SnTaSe₄ (space group P2/m, No. 10) | r2SCAN+D3(BJ) | volume per atom: 25 Å³ per atom
Ti₃Hf₂N₄ (space group P3̄m1, No. 164) | r2SCAN+SOC | volume per atom: 11 Å³ per atom
2H-WSe₂, ε_[0001] = -3%, uniaxial | rev-vdW-DF2 | volume per atom: 20 Å³ per atom; vs lab value: unstrained WSe2 (P63/mmc): volume 20.26 Å³/atom (diffraction)
AlMn₂B₂ MAB phase (space group Cmmm, No. 65), +1% (001) biaxial strain | MACE-MPA-0 (machine-learned potential) | volume per atom: 9 Å³ per atom; vs lab value: unstrained AlMn2B2 (Cmmm): volume 9.35 Å³/atom (diffraction)
brownmillerite-type Al₂Ca₂O₅ | DFT (PBEsol) | volume per atom: 11 Å³ per atom
Ca₄SbTe₂Cl (space group I4/mmm, No. 139) | r2SCAN meta-GGA | volume per atom: 31 Å³ per atom
AuPdRhZr (space group Pmmm, No. 47) | BEEF-vdW | volume per atom: 17 Å³ per atom
Li₂H₆PtO₆ (space group P3̄, No. 147), -2.25% (0001) biaxial strain | rVV10 | volume per atom: 7 Å³ per atom
AlN (space group P4₂/mnm, No. 136), at 3 GPa | MEAM (force field) (remark: doubtful: it relaxed to a cell whose proportions differ from the given one's by over 8%) | volume per atom: 11 Å³ per atom; vs lab value: AlN (P63mc) at ambient pressure: volume 10.43 Å³/atom (diffraction)
Ti3Mn2Ru (space group P4/mmm) | PET-OMat-S (machine-learned potential) | volume per atom: 14 Å³ per atom
ordered GaAs₀.₈Sb₀.₂ (space group I4̄m2, No. 119) | MACE-MPA-0 (machine-learned potential) | volume per atom: 25 Å³ per atom
Bi₂Pd₈PtNi (space group C2/m, No. 12), at 1.5 GPa | HSE06 hybrid DFT | volume per atom: 16 Å³ per atom
InAlLi₂Se₄ (space group I4̄, No. 82) | r2SCAN+D4 | volume per atom: 24 Å³ per atom
ZrMn2O6 (space group P-31m) | HSE06 hybrid DFT (remark: not the ground state) | volume per atom: 10 Å³ per atom
Au₃AgPd₄ (space group R3̄m, No. 166) | HISS | volume per atom: 16 Å³ per atom
CuAl2-type FeGe₂, +1.6% (110) biaxial strain | r2SCAN meta-GGA | volume per atom: 15 Å³ per atom
Ga₂Pt₂LaSr (space group P3̄m1, No. 164) | r2SCAN meta-GGA | volume per atom: 24 Å³ per atom
NbB₄ (space group C2/m, No. 12) | PET-MAD-S 1.6 (machine-learned potential) | volume per atom: 9 Å³ per atom
MnPdLaGe₂ (space group I4̄m2, No. 119), +2% (110) biaxial strain | HSE06 hybrid DFT | volume per atom: 20 Å³ per atom
SnAuSb (space group F4̄3m, No. 216) | r2SCAN meta-GGA | volume per atom: 26 Å³ per atom
CuW₂ (space group P3̄m1, No. 164) | BEEF-vdW | volume per atom: 15 Å³ per atom
GaFe (space group Pm3̄m, No. 221) | PET-OMat-S (machine-learned potential) | volume per atom: 12 Å³ per atom; vs lab value: GaFe (R-3m): volume 13.33 Å³/atom (diffraction)
BaAu2Ga2 (space group I4/mmm) | PET-OMAD-S (machine-learned potential) | volume per atom: 22 Å³ per atom
PtIrNiNb (space group Pmmm, No. 47) | MS-B86bl | volume per atom: 14 Å³ per atom